First-principles data

Crystal  Symmetry  Case  Functional  Remark  Result  experimental value
orthorhombic Zr2CN  No. 58  -  DFT (r2SCAN)  -  electron-phonon interaction constant lambda 0.613; conduction-electron mean free path at 300 K 4.369 nm  -
cubic ScNi4Ga  No. 216  -  SevenNet-0 (machine-learned potential)  -  lowest optical-branch frequency at the BZ center (negative for an imaginary mode) 67.38 cm-1  -
As2Se3  C2/m  -1.5% uniaxial strain along [100]  r2SCAN+D3(BJ)  -  V/N 23.7 Å^3/atom  unstrained As2Se3 (C2/m): volume 23.13 Å³/atom (diffraction)
tetragonal ScY3Ag2  No. 123  on the lattice of LaY3Ag2  DFT (PBEsol)  doubtful  Drude plasma frequency for light polarized along c 1.692 eV  -